At the PBE level, kesterite-type Cu₂S₄SnZn shows a volume per atom of 20 Å³/atom. Measurements on Cu2S4SnZn (I-4) find a volume of 20.02 Å³/atom (293 K, diffraction). According to vdW-DF3-opt2, cubic Na₂S has a volume per atom of 23 Å³/atom. In experiments on it, the volume is 23.39 Å³/atom (diffraction). At the AM05 level, C15 LuRh₂ shows a volume per atom of 17 Å³/atom. As measured, it has a volume of 17.04 Å³/atom (diffraction). According to vdW-DF2, S₃Th₂ (space group Pnma, orthorhombic) has a volume per atom of 26 Å³/atom. As measured, it has a volume of 23.61 Å³/atom (diffraction). According to PBEsol, ClNa₃O₄W (space group P4/nmm, tetragonal) has a volume per atom of 17 Å³/atom. As measured, it has a volume of 16.83 Å³/atom (293 K, diffraction). According to RPBE, GeO₄Zr (space group I4₁/a, tetragonal) has a volume per atom of 11 Å³/atom. In the lab, GeO4Zr (I41/a) shows a volume of 10.41 Å³/atom (diffraction). According to r2SCAN0, trirutile-type MgO₆Ta₂ has a volume per atom of 11 Å³/atom. In experiments on it, the volume is 11.38 Å³/atom (diffraction). According to vdW-DF2, Cs5P5Se12 (space group P-4) has a volume per atom of 37 Å³/atom. Experimentally, it has a volume of 33.46 Å³/atom (292 K, diffraction).